Computed values

Formula & Space group & experiment & Method & V/N [Å3/atom] \\
\hline
Sr$_3$Ga$_2$O$_6$ & #139 & - & r2SCAN meta-GGA & 13.6 \\
AgZn$_2$Al & #166 & - & r2SCAN meta-GGA & 15.5 \\
cotunnite-type zirconia & #62 & ZrO2 (P21/c): volume = 11.72 Å³/atom (diffraction) & r2SCAN meta-GGA & 10.1 \\
TlPbZrTaO$_6$ & #160 & - & r2SCAN meta-GGA & 14.0 \\
TlRaO$_3$ & #140 & - & r2SCAN meta-GGA & 16.4 \\
FeF3 & Fd-3m & volume = 17.20 Å³/atom (diffraction) & r²SCAN+U & 17.4 \\
Pd3Cu2 & I4/mmm & - & r2SCAN meta-GGA & 13.6 \\
Ca$_2$C$_{12}$HF & #187 & - & r2SCAN meta-GGA & 10.2 \\
aluminum fluoride (AlF$_3$) & #63 & volume = 12.36 Å³/atom (diffraction) & r2SCAN meta-GGA & 12.2 \\
Bi$_4$Ni$_2$O$_9$ & #14 & - & r²SCAN+U & 13.0 \\
ordered Cs$_{0.5}$Na$_{0.5}$SnSb & #6 & - & r²SCAN+rVV10 & 40.6 \\
LaHfTaO$_6$ & #33 & - & r2SCAN meta-GGA & 13.4 \\